{"compound": "tetragonal TaNbC2(110)", "space_group": "P4/mmm, tetragonal", "system": "4.4 Å slab", "method": "RPBE", "calculated E_gap [eV]": 0.00}
{"compound": "trigonal AgAlS2", "space_group": "P3m1, trigonal", "method": "PBEsol", "unit cell dimension a [Å]": 3.496, "c [Å]": 6.754, "crystal density [g/cm^3]": 4.623, "average nearest-neighbor distance [Å]": 2.397, "min. internuclear distance [Å]": 2.370, "measured": "a = 3.5, c = 6.84 Å (diffraction); AgAlS2 (chalcopyrite, I-42d): density = 3.94 g/cm³"}
{"compound": "monoclinic ZrSnSe2Te2", "space_group": "P2/m, monoclinic", "system": "2D form, number of layers: 1", "method": "LDA", "WF [eV]": 5.53}
{"compound": "cuprostibite (Cu2Sb)", "system": "(100)-oriented surface, 4.0 Å slab", "method": "PBE", "D(E) averaged from about 0.2 eV below to about 0.2 eV above EF [states/eV per atom]": 0.830}
{"compound": "trigonal GeSi3(11-20)", "space_group": "P3m1, trigonal", "system": "11.7 Å film with H-terminated surfaces", "method": "PBE0@PBE", "calculated lowest direct bandgap [eV]": 2.818}
{"compound": "CdZnCl4", "system": "2D form", "method": "PBE+D4+U", "electron affinity χ [eV]": 3.85}
{"compound": "PdNi", "space_group": "C2/m", "system": "(100) surface, 17.1 Å film", "method": "PBEsol", "γ_surf [J m⁻²]": 1.85}
{"compound": "Bi2Sb4Se2Te7", "space_group": "P1", "system": "neutral Sb vacancy (site 3 of 4), 30-atom cell", "method": "PBE0", "calculated occupied-unoccupied gap [eV]": 0.748, "maximum site-projected spin moment [μB]": 0.221}